Calculated properties

Calculations on ZnCd₅O₆ in No. 12 with DFT (r2SCAN) yield a K_0 of 152 GPa.
With DFT (r2SCAN), we obtain for SnHfSi₄O₁₂ in No. 15 a static relative permittivity of 7.0.
Calculations on InMg₂AgTe₄ in No. 121 with DD-RSH-CAM with spin-orbit coupling yield a computed DD-RSH-CAM E_g(min. direct) − E_g(fundamental) of 0.00 eV.
With DFT (r2SCAN), we obtain for Ga₁₀MgO₁₆ in No. 160 a largest principal value of the r2SCAN BTE lattice thermal conductivity tensor at 300 K of 13.63 W/m-K.
With DFT (r2SCAN), we obtain for Y₈Si₁₁ in No. 44 an average volume per atom of 20.5 Å^3/atom.
Calculations on wurtz-stannite SnCdLi₂S₄ with DFT (r2SCAN) yield a high-frequency dielectric constant of 4.62.
Calculations on Ir₃Y₂Dy₂ in No. 199 with DFT (r2SCAN) yield an E_f of -0.81 eV/atom.
Calculations on PdK₂As₂ in No. 63 with DFT (r2SCAN) yield a crystal density of 3.94 g/cm^3, an energy above the convex hull of competing phases of -75 meV atom⁻¹ and a crystal binding energy relative to isolated atoms of 2.94 eV/atom.
Calculations on V₈O in No. 136 with r²SCAN+rVV10 yield an average volume per atom of 12.3 Å^3/atom.
With r²SCAN+rVV10, we obtain for the (20-1) surface of Sb2Te3 in C2/m a specific surface energy of 0.24 J m⁻².
Calculations on Y3AlS6 in Cmc21 with r²SCAN's bands fitted to HSE06's (with spin-orbit coupling) yield an input bandgap (HSE06+SOC) of 3.18 eV.
With r²SCAN, of the electrons alone, at long wavelengths, we obtain for La3InTe6 in P21212 an index of refraction of 3.328 and a birefringence of 0.229.
Calculations on Zr₂ScSb in No. 82 with DFT (r2SCAN) (remark: the magnetic order is undecided) yield a magnetic moment of 0.14 μB per atom.
Calculations on La₄Te₃S in No. 166 with r²SCAN+rVV10 yield an average volume per atom of 31.5 Å^3/atom.
Calculations on BeB2C2 in Pmmn with r²SCAN, averaged at 300 K, over all directions yield an average effective mass of holes of 0.73 m₀.
With r²SCAN+rVV10, with independent particles, we obtain for AuTl2Bi in Cmcm an extinction coefficient k of the film at 248 nm of 2.32 and a refractive index n of the film at 248 nm of 0.99.
In the lab, WS2 (P63/mmc) shows a band gap of 1.4 eV (2H, bulk, indirect). Calculations on 2H-WS2 in P63/mmc with hybrid DFT (HSE06) yield a computed energy gap of 1.55 eV.
With r²SCAN0, we obtain for Mg(IO3)2·H2O in P21/c a high-frequency dielectric constant of 2.76, a lowest optical phonon frequency at Γ of -19 cm^-1 and a highest zone-centre vibrational frequency including the LO shift of 3803 cm^-1.
In the lab, GaI3O9 (P63) shows a band gap of 3.94 eV (powder, optical measurement). Calculations on GaI₃O₉ in No. 173 with hybrid DFT (HSE06) yield a computed energy gap of 4.91 eV.
Calculations on CrGa2 in P4/mmm with DFT (r2SCAN) yield a K_0 of 73 GPa.
Calculations on NbTi₄N₄ in No. 87 with DFT (r2SCAN) yield a r2SCAN plasma frequency of 3.73 eV, a line resistivity at 8 nm linewidth and 300 K (square cross-section, r2SCAN) of 44.9 μΩ cm, a Ziman resistivity ρ_e-ph at T = 77 K (r²SCAN) of 2.81 μΩ cm, an electron transport lifetime τ_tr at 300 K (Drude model, r2SCAN) of 9.1 fs, a temperature coefficient of resistivity (TCR) due to electron-phonon scattering at 300 K, calculated with r2SCAN of 0.451 % per K and a r2SCAN electrical resistivity anisotropy ratio (max/min) of 2.02.
With r²SCAN with the coupling to phonons, we obtain for Ti4SiC2 in Cmcm a linear specific heat coefficient at the r2SCAN level of 9.47 mJ/(mol K²).
Calculations on the OsTaTi₄ (201) surface in No. 12 with DFT (r2SCAN) yield a specific surface energy of 2.41 J m⁻².
With DFT (r2SCAN), we obtain for CaRuGe in P4/nmm an average volume per atom of 20.6 Å^3/atom.
With Boltzmann equation in r²SCAN+rVV10, we obtain for Mn4H7 in P-43m a Wigner coherence term as a fraction of the total lattice thermal conductivity at 300 K (r2SCAN, Boltzmann transport) of 1.00 % and an average phonon linewidth-to-frequency ratio at 300 K from the Boltzmann transport equation with r2SCAN of 1.20 %.
Calculations on GaEr₂Te in No. 63 with Boltzmann equation in r²SCAN (remark: without scattering by electrons; metallic, and in good metals electrons carry most of the heat; the lattice part leaves out scattering by electrons, so may be too high) yield a highest-to-lowest directional ratio of lattice thermal conductivity κ_l at 300 K obtained by solving the BTE with r2SCAN force constants of 2.39, a lowest principal lattice thermal conductivity at 300 K from the phonon Boltzmann equation with r2SCAN force constants of 2.90 W/m-K and an average lattice thermal conductivity at 300 K (r2SCAN) of 5.58 W/m-K.
Calculations on BiCu3Co4O12 in Im-3 with r²SCAN+U yield a magnetic moment of 0.00 μB per atom.
With r²SCAN, with independent particles, we obtain for ZnSmSb₂ in No. 20 an extinction coefficient k of the film at 365 nm of 2.70 and a refractive index n of the film at 365 nm of 2.86.
With r²SCAN+U, we obtain for Ga2V3O8 in C2/c an E_f of -2.36 eV/atom.
With r²SCAN+rVV10, we obtain for Pd5Cd3 in I4/mmm a modulus of rigidity (G) of 44 GPa and a Young's modulus (Y) of 120 GPa.
As measured, K4GeSe4 (cubic) has a density of 3.155 g/cm³ (203 K, X-ray density). With r²SCAN+rVV10, we obtain for K₄GeSe₄ in No. 62 a crystal density of 3.11 g/cm^3, an energy above the convex hull of competing phases of 7 meV atom⁻¹ and a crystal binding energy relative to isolated atoms of 3.25 eV/atom.
Calculations on Sr₂GeS₄ in No. 40 with Boltzmann equation in r²SCAN yield a relative coherence contribution to the lattice thermal conductivity at 300 K (r2SCAN) of 30.98 %, a highest-to-lowest directional ratio of lattice thermal conductivity κ_l at 300 K obtained by solving the BTE with r2SCAN force constants of 1.08, a lowest principal lattice thermal conductivity at 300 K from the phonon Boltzmann equation with r2SCAN force constants of 0.56 W/m-K, a r2SCAN average phonon linewidth-to-frequency ratio at 300 K of 5.2 % and an average lattice thermal conductivity at 300 K from the Boltzmann transport equation with r2SCAN of 0.58 W/m-K.